According to HSE06@PBE, the (001) face of BaMoS<sub>4</sub> (space group I4<sub>1</sub>/a, No. 88) (12.2-Å-thick slab) has a computed VBM–CBM gap of 2.23 eV. According to LDA, a two-dimensional crystal of alpha-SnO (space group P4/nmm, No. 129) (2-layer slab) has a computed VBM–CBM gap of 0.75 eV. As measured, SnO (P4/nmm) has an optical gap of 4.2 eV (nanostructure, 1 layer, electron energy-loss onset). At the PBE0@PBE level, YAlTaNbO<sub>8</sub> (space group P2, No. 3) shows a computed VBM–CBM gap of 6.01 eV. At the r2SCAN level, a two-dimensional crystal of WMoSe<sub>4</sub> (space group C2/m, No. 12) (1 monolayer) shows a computed VBM–CBM gap of 1.65 eV. In experiments on Mo0.5W0.5Se2 (monolayer, P63/mmc), the optical gap is 1.65 eV (monolayer, 12 K, photoluminescence). At the revPBE level, Ge<sub>2</sub>SSe (space group Pmn2<sub>1</sub>, No. 31) shows a computed VBM–CBM gap of 0.76 eV. As measured, Ge2SSe (alloy, Pnma) has a band gap of 1.28 eV (optical absorption). According to LDA, Fe<sub>2</sub>AlGaF<sub>10</sub> (space group C2/m, No. 12) has a computed VBM–CBM gap of 0.00 eV. At the PBE level, B1 InN (remark: doubtful: so small a gap may close between the k-points) shows a computed VBM–CBM gap of 0.03 eV. In experiments on InN (P63mc), the band gap is 0.67 eV (direct). At the PBE0+D3(BJ) level, NaY2CuS4 (space group Cmcm) shows a computed VBM–CBM gap of 2.55 eV. According to HSE06@PBE, a two-dimensional crystal of Sn<sub>4</sub>Se<sub>3</sub>S<sub>5</sub> (space group Cm, No. 8) (2-layer slab) has a computed VBM–CBM gap of 1.59 eV. Experiment gives bulk SnS1.25Se0.75 (alloy, P-3m1) an optical gap of 1.71 eV (300 K, piezoreflectance). At the HSE06@PBE level, MgZn2S2Se (space group F222) shows a computed VBM–CBM gap of 2.91 eV. According to PBEsol, the (100) face of LaFeSi (space group P4/nmm, No. 129) (8.1-Å-thick slab) (remark: doubtful) has a computed VBM–CBM gap of 0.00 eV. At the PBE level, the (11-20) face of NbGaC<sub>2</sub> (space group P-3m1, No. 164) (5.3-Å-thick slab) shows a computed VBM–CBM gap of 0.00 eV. At the PBE+D3(BJ) level, Cd<sub>2</sub>Br<sub>3</sub>Cl (space group Fmm2, No. 42) shows a computed VBM–CBM gap of 2.45 eV. At the PBEsol level, the (11-20) surface of 2H-BaMnO3 (space group P63/mmc) (5.8 Å film) (remark: not the ground state) shows a computed VBM–CBM gap of 0.29 eV. At the PBEsol level, LaBiPb<sub>2</sub> (space group P4/mmm, No. 123) shows a computed VBM–CBM gap of 0.00 eV. According to PW91, a (0001)-oriented film of FeCo<sub>2</sub> (slab thickness ca. 12 Å, Miller indices {111} referred to the underlying cubic lattice) has a computed VBM–CBM gap of 0.00 eV. At the LDA level, GaAl<sub>3</sub>P<sub>3</sub>As (space group R3m, No. 160) shows a computed VBM–CBM gap of 1.24 eV. According to rVV10, a two-dimensional crystal of HfSn<sub>3</sub>S<sub>8</sub> (space group P-3m1, No. 164) (2-layer slab) has a computed VBM–CBM gap of 0.75 eV. According to r2SCAN, the (001) face of MnFe<sub>2</sub> (space group Fmmm, No. 69) (18.1-Å-thick slab) (remark: doubtful) has a computed VBM–CBM gap of 0.00 eV. At the PBE level, a (111)-oriented film of Pt (with a thickness of about 12 Å) shows a computed VBM–CBM gap of 0.00 eV. According to LDA, SnSi3C4 (space group P-43m) has a computed VBM–CBM gap of 1.70 eV. According to HSE06, the (100) surface of SnO2 (space group P42/nmc) (7.2 Å film) has a computed VBM–CBM gap of 1.62 eV. Measurements on SnO2 (P42/mnm) find a band gap of 3.5 eV (n-type electrode). At the r2SCAN level, a (110) film of NiCuAl (about 12 Å thick, with Ga for the outermost Al) shows a computed VBM–CBM gap of 0.00 eV. According to HSE06@PBE, the (110) face of In<sub>2</sub>Si<sub>2</sub>O<sub>7</sub> (space group C2/m, No. 12) (5.2-Å-thick slab) has a computed VBM–CBM gap of 3.68 eV. At the optB88-vdW level, MnFeNi<sub>2</sub> (space group Pmmm, No. 47) shows a computed VBM–CBM gap of 0.00 eV. At the r2SCAN level, the (001) face of aurostibite (AuSb<sub>2</sub>) (10.2-Å-thick slab) shows a computed VBM–CBM gap of 0.00 eV. In experiments on bulk AuSb2 (Pa-3), the band gap is 0 eV (a metal, no gap). At the HSE06@PBE level, the (010) face of orthorhombic PbF<sub>2</sub> (7.7-Å-thick slab) shows a computed VBM–CBM gap of 5.73 eV. In the lab, bulk PbF2 (phase not stated) shows a band gap of 5.8 eV (300 K). According to HSE06@PBE, the (001) face of K2NiF4-type Ba<sub>2</sub>ZrO<sub>4</sub> (6.7-Å-thick slab) has a computed VBM–CBM gap of 3.99 eV. At the HSE06 level, the (010) face of Mg<sub>5</sub>S<sub>3</sub>Se<sub>2</sub> (space group Cm, No. 8) (6.1-Å-thick slab) shows a computed VBM–CBM gap of 3.78 eV. According to PBE, the (100) face of MgZnF<sub>4</sub> (space group Cmmm, No. 65) (10.1-Å-thick slab) has a computed VBM–CBM gap of 4.14 eV. At the GLLB-SC level, the (010) surface of Ga2AlAs3 (space group Imm2) (12.1 Å film) shows a computed VBM–CBM gap of 1.74 eV. According to HSE06, Hg<sub>3</sub>SeTe<sub>2</sub> (space group P3m1, No. 156) has a computed VBM–CBM gap of 0.00 eV.